Simulation summary

Hf₂Zr₂C₃N (R3̄m, No. 166), -1.2% (0001) biaxial strain | PBEsol | length of lattice vector a 3.225 angstrom | cell parameter along the c axis 32.11 angstrom | volumetric mass density 10.15 g/cc | average nearest-neighbor distance ⟨d_NN⟩ 2.278 angstrom | d_min(C–first shell) 2.268 angstrom | longest center-to-vertex distance in the C coordination polyhedron 2.312 angstrom
ceria (CeO2) (Fm-3m), -1% biaxial strain in the (111) plane | PBEsol (remark: without LO-TO splitting) | maximum zone-center phonon frequency (no LO-TO splitting) 441 cm^-1; vs experiment: unstrained CeO2 (cubic fluorite, Fm-3m): highest zone-centre phonon 464 cm⁻¹ (ceramic, 300 K, Raman scattering)